Calculated properties

TaNb₃Be₄B₄ (P6̄m2) by r2SCAN meta-GGA → V/N 10 Å3/atom
LuMnCoSi2 (P4/nmm), (103) surface by DFT (PBEsol) → surface energy 2.1 J/m^2
Zr₂Ge₃ (Pmmn) by r2SCAN meta-GGA → mass density 7.18 g/cm^3, ΔE vs. competing phases 8 meV per atom, energy of cohesion 5.32 eV per atom, D(E_F) 0.30 per eV per atom
CuScO (P3̄) by r2SCAN meta-GGA → V/N 13 Å3/atom
Na₃GaAs₂ (Ibam), light: sun, lifetime: 1, gap: G0W0, bands: semilocal by G0W0 from r2SCAN, with r2SCAN's spin-orbit correction → calculated absorber band gap in the cell 1.64 eV
Pb₃Se₄ (C2) by r2SCAN+rVV10 → calculated E_gap 0.5 eV
luzonite (Cu₃AsS₄) by HSE06 hybrid DFT → calculated E_gap 0.7 eV [observed: band gap = 1.2 eV]
HfTi₂O₅ (P6₃/mmc) by r2SCAN+U → calculated direct gap E_g^dir 1.52 eV
Co₃Ge (P6₃/mmc) by r2SCAN meta-GGA → bulk elastic modulus 188 GPa
ThC (Cmcm) by r2SCAN meta-GGA → ΔH_f -0.2 eV per atom [observed: ThC (Fm-3m): formation enthalpy = -29.6 kcal/mol (298.15 K, combustion calorimetry)]
Ba₂Ru₂ZnSb₄ (P4̄2₁m) by r2SCAN meta-GGA → mass density 6.57 g/cm^3, ΔE vs. competing phases 145 meV per atom, energy of cohesion 3.70 eV per atom, D(E_F) 0.40 per eV per atom
Mo₇Si₃ (Pmc2₁) by r2SCAN meta-GGA → net magnetization 0.0 Bohr magnetons per atom
CuAlO(AsO₄) (Pnma) by r2SCAN+U → V/N 11 Å3/atom [observed: CuAlO(AsO4) (P21/c): volume = 12.97 Å³/atom (diffraction)]
Nd2ZnIrO6 (P21/c) by r2SCAN meta-GGA → V/N 12 Å3/atom
RhC2O5 (P1) by r2SCAN+rVV10 → V/N 14 Å3/atom
TaFe₂C (I4/mmm) by r2SCAN meta-GGA → anisotropy field μ0H_A (self-consistent r2SCAN) -6.8 T, magnetic hardness parameter κ (self-consistent r2SCAN) 0.00, upper bound on the magnetic energy product calculated self-consistently with r²SCAN 0 kJ/m³, r2SCAN saturation magnetization μ_0M_s 1.25 T
Cu₃Si (Pmmn) by r2SCAN meta-GGA → mass density 7.80 g/cm^3, energy of cohesion 4.15 eV per atom, D(E_F) 0.244 per eV per atom
Zn₃Be₂O₅ (P2₁) by r2SCAN meta-GGA → calculated E_gap 2.8 eV
YFe3Si2 (P6/mmm), (11-21) surface by r2SCAN meta-GGA → electron work function 3.8 eV
Sr₂Ga₄Al₂O₁₁ (R3̄c) by r2SCANh → ΔH_f -2.7 eV per atom
YRhWO6 (P21/c) by r2SCAN meta-GGA → ΔH_f -2.4 eV per atom
K₂VO(SeO₄)₂ (Cc) by r2SCAN meta-GGA → net magnetization 0.0 Bohr magnetons per atom
Be3Sc2Th3O12 (Ia-3d) by r2SCAN meta-GGA → V/N 12 Å3/atom
LaBiZnO₄ (P2₁/c), spin-unpolarized by r2SCAN+rVV10 → mass density 7.31 g/cm^3, energy of cohesion 5.09 eV per atom